| compound | symmetry | system | functional | remark | calculated band gap [eV] | lab value |
|---|---|---|---|---|---|---|
| Cd2Pb3Te5 | R-3m | - | TM | - | 0.18 | - |
| Hf2NbGa | Cmcm | - | HSE | - | 0.00 | - |
| HgPb2S2Cl2 | C2/m | +1% biaxial strain in the (001) plane | r²SCAN | - | 2.41 | - |
| hexagonal nickel nitride | - | +1% uniaxial strain along [1-100], other dimensions held | HSE | - | 0.00 | - |
| AgNb4 | I4/m | on the lattice of Mo4Ag | BEEF-vdW | - | 0.00 | - |
| WPd2Pt | I4/mmm | - | MS-B86bl | - | 0.00 | - |
| HfV2Te4 | C2/m | - | PBEsol+DMFT | not the ground state | 0.00 | - |
| In2SbAsS6Se2 | P1 | - | HSE | - | 2.82 | - |
| vacancy-ordered double perovskite Rb2SeBr6 | Fm-3m | at 4 GPa | r²SCAN | - | 1.65 | - |
| AlInSe3 | Cmc2_1 | +1.5% biaxial strain in the (010) plane | HSE06+D3 | - | 1.91 | - |
| FeC4O4 | Ibam | +1% uniaxial strain along [100] | r2SCAN0 | - | 4.20 | - |
| Ag2NiAu9 | C2/m | - | HSE | - | 0.00 | - |
| MoAu2 | Cmcm | - | revTPSS | - | 0.00 | - |
| C5H4N2O3Se2 | P-1 | - | revPBE0 | - | 3.89 | - |
| Al4In2As3P3 | P3m1 | - | PBEsol+SOC | - | 0.62 | - |
| gallium(II) sulfide (GaS) | R-3m | - | rSCAN | - | 2.12 | GaS (3-layer polytype, R-3m): band gap = 2.55 eV (film, room-temperature photoluminescence) |
| TiHf2SiO8 | P2/m | at 9 GPa | GLLB-SC | - | 4.35 | - |
| Rh5Mn | P-3m1 | - | HSE | - | 0.00 | - |
| In3B2As5 | Imm2 | +1.5% biaxial strain in the (100) plane | DFT-LDA | - | 0.00 | - |
| Ti4SeTe7 | Pm | on the lattice of Mo4SeTe7 | DFT-LDA | - | 0.00 | - |
| C4S6 | P2_1/c | at 3 GPa | HSE06+D3(BJ) | - | 1.86 | - |
| Ag3Re5 | Cmm2 | - | rMS-RPBEl | - | 0.00 | - |
| HgZnSeTe | P3m1 | - | r²SCAN | - | 0.00 | - |
| Sc5C3N | P6_3mc | - | r²SCAN | - | 0.21 | - |